Calculated properties

PdNiGe2 (space group Pmn21), +1% uniaxial strain along [100] by GGA-PBEsol -> a-axis lattice constant 3.519 Å, cell parameter along the b axis 5.547 Å, length of lattice vector c 5.972 Å, volumetric mass density 8.844 g/cm^3, mean NN distance 2.407 Å, shortest Ge–neighbor distance in the first coordination shell 2.399 Å
HgPbSTe (space group P4/mmm), under an applied pressure of 1.5 GPa by GGA-PBE -> a-axis lattice constant 4.166 Å, length of lattice vector c 6.401 Å, volumetric mass density 8.482 g/cm^3, mean NN distance 2.946 Å, mean distance d_avg of the 6 nearest atoms from the Pb site 3.031 Å
TbYAl4 (space group P6/mmm) by GGA-PBEsol -> a-axis lattice constant 4.522 Å, length of lattice vector c 6.921 Å, volumetric mass density 4.820 g/cm^3, mean NN distance 2.784 Å, shortest Tb–neighbor distance in the first coordination shell 3.126 Å, longest Tb bond length in the first coordination shell 3.461 Å
K2NiF4-type barium orthostannate, +3% (001) biaxial strain by GGA-PBEsol -> a-axis lattice constant 4.288 Å, length of lattice vector c 13.01 Å, volumetric mass density 6.348 g/cm^3, mean NN distance 2.229 Å, shortest O–neighbor distance in the first coordination shell 2.043 Å, longest O bond length in the first coordination shell 2.144 Å; vs measured: Ba2SnO4 (I4/mmm): density = 6.4 g/cm³ (nanostructure, experimental, nanocrystalline powder, hydrostatic in toluene); unstrained Ba2SnO4 (I4/mmm): a = 4.13, c = 13.27 Å
CuAlCr4S8 (space group F-43m), under an applied pressure of 12 GPa by GGA-PBEsol -> a-axis lattice constant 9.518 Å, volumetric mass density 4.275 g/cm^3, mean NN distance 2.215 Å, shortest Al–neighbor distance in the first coordination shell 2.201 Å, longest Al bond length in the first coordination shell 2.201 Å, dilatation ΔV/V -9.151 %; vs measured: CuAlCr4S8 (cubic breathing pyrochlore (A-site ordered spinel), F-43m) at ambient pressure: a = 9.903 Å (25 K, powder XRD)
ZrCS (space group C2/m), -1% biaxial strain in the (001) plane by GGA-PBE -> a-axis lattice constant 7.943 Å, cell parameter along the b axis 3.544 Å, length of lattice vector c 6.794 Å, volumetric mass density 5.012 g/cm^3, mean NN distance 1.916 Å, shortest Zr–neighbor distance in the first coordination shell 2.299 Å
Ti4CN3 (space group Pmmm), under an applied pressure of 12 GPa by GGA-PBEsol -> a-axis lattice constant 2.950 Å, cell parameter along the b axis 4.170 Å, length of lattice vector c 11.81 Å, volumetric mass density 5.613 g/cm^3, mean NN distance 2.079 Å, shortest C–neighbor distance in the first coordination shell 2.073 Å
GeSi2N4 (space group Pm), -1.6% uniaxial strain along [001] by GGA-PBEsol -> a-axis lattice constant 7.772 Å, cell parameter along the b axis 2.973 Å, length of lattice vector c 7.642 Å, volumetric mass density 3.983 g/cm^3, mean NN distance 1.751 Å, shortest Ge–neighbor distance in the first coordination shell 1.796 Å